Computed values

Crystal & Space group & System & Method & Calculated lowest direct bandgap [eV] & observed \\
\hline
In4Se3S & P3m1 & -1% biaxial strain in the (0001) plane & PBE0@PBE & 1.945 & - \\
Hg1 Mg1 Se1 Te1 & No. 160 & +2.25% [11-20]/[0001] shear strain & PBE0@PBE & 1.660 & - \\
BN (boron nitride) & No. 42 & uniaxial strain ∥ [100]: -1.2% & r2SCAN+rVV10 & 5.214 & BN (hexagonal (h-BN), P63/mmc): smallest direct gap = 6.4 eV (film, 300 K, photocurrent spectroscopy) \\
S3 Se1 W2 & - & two-dimensional structure & HSE06@PBE & 2.414 & - \\